Computed values

crystal, space group, case, functional, result, expt.
TaNb2B6(11-26) surface, No. 191, -, r2SCAN+rVV10, vacuum work function 4.35 eV, -
CaMgF4, C2/c, -, r²SCAN, magnetization M 0.00 μ_B/atom, -
Tl2HfTe3, No. 11, -, "AMSET without the carriers' screening of phonons (r2SCAN's bands fitted to HSE06's, with spin-orbit coupling)", "relative contribution of polar optical phonons to electron scattering in the pure crystal at 600 K 97 %; ratio of the maximum n-type power factor along the best axis to the worst-axis power factor at the same carrier concentration (AMSET, 600 K) 187.9; AMSET-calculated best-axis power factor (PF) at 600 K, maximized over electron concentration 20.9 μW/(cm K²); electrical conductivity at an electron concentration of 10¹⁹ cm⁻³ and 600 K (AMSET) 23 S/cm; μn from AMSET at 600 K and 10¹⁹ electrons/cm³ 10 cm² V⁻¹ s⁻¹", -
SrTa2N4, Cmcm, -, r²SCAN, formation energy from the elements -1.31 eV per atom, -
Y3TaO7, No. 20, -, HSE, computed smallest direct gap 5.45 eV; mass per unit volume 6.37 g/cm^3; energy above the lowest-energy combination of other phases -11 meV atom⁻¹, -
Nb4CoSi, P4/mcc, -, GGA-PBEsol, cell volume per atom 15.6 A^3/atom, -
(CH3NH3)2HgI4, No. 64, -, HSE06+D3, computed smallest direct gap 1.80 eV; mass per unit volume 3.54 g/cm^3; energy above the lowest-energy combination of other phases 64 meV atom⁻¹, -
ScNbSi(102) surface, No. 62, -, r²SCAN, E_surf 1.88 J/m2, -
FeB-type TiSi, Pnma, -, linear response in PBEsol, electron-phonon coupling strength 0.11, -
RbInW2O8(0001) surface, No. 164, -, r²SCAN, ionization potential 6.81 eV, -
Al2TeSe4, No. 87, -, HSE, computed electronic band gap 2.19 eV, -
Ba2NbO4, No. 139, -, r²SCAN, cell volume per atom 16.1 A^3/atom, -
Ni5Ge, No. 123, -, r²SCAN, bulk modulus K 212 GPa, -
Cd3BeSe4, No. 215, -, Boltzmann equation in the hybrid HSE06, "coherence fraction κC/κL at 300 K (HSE06, BTE) 2.12 %; anisotropy factor κ_lat(max)/κ_lat(min) at T = 300 K from the BTE with the HSE06 hybrid functional 1.00; HSE06 Boltzmann-transport lattice thermal conductivity κl along the poorest-conducting direction at 300 K 6.10 W/m·K; mean relative phonon linewidth at 300 K (BTE, HSE06) 1.13 %; directionally averaged HSE06 κL at 300 K 6.1 W/m·K", -
γ-Y2Si2O7, P21/c, -, r²SCAN, cell volume per atom 12.9 A^3/atom, "Y2Si2O7 (C2/m): volume 12.92 Å³/atom (280 K, diffraction)"
Y3Ge7(061) surface, No. 65, -, r²SCAN, vacuum work function 3.96 eV, -
Mg4FeO5, No. 12, -, r2SCAN+U, magnetization M 0.00 μ_B/atom, -
Sr2GeS4, P21, -, r²SCAN, cell volume per atom 25.6 A^3/atom, -
C15 CaPd2, Fd-3m, (210) surface, r²SCAN, E_surf 1.31 J/m2, -
Mg2CdZnO4, No. 121, -, HSE, computed smallest direct gap 2.99 eV, -
kesterite Ag2ZnGeS4, I-4, -, HSE, computed smallest direct gap 2.17 eV; mass per unit volume 4.59 g/cm^3; energy above the lowest-energy combination of other phases -19 meV atom⁻¹, "Ag2ZnGeS4 (tetragonal): density 4.6799 g/cm³ (calculated from X-ray lattice parameters); Ag2ZnGeS4 (tetragonal, I-42m): band gap 2.5 eV"
Ni3C(01-12) surface, No. 167, NM calculation, GGA-PBEsol, E_surf 2.13 J/m2, -
SrZnSnSe4, No. 43, -, r2SCAN+rVV10, magnetization M 0.00 μ_B/atom, -
rhombohedral perovskite LaAlO3, -, -, r²SCAN, high-frequency dielectric constant 4.40; frequency of the lowest Γ-point optical mode 33 cm⁻¹; highest optical phonon frequency for q → 0 including the nonanalytic term 767 cm⁻¹, "electronic permittivity 4.51 (perovskite, single crystal, FTIR reflectivity with factorized TO-LO fit)"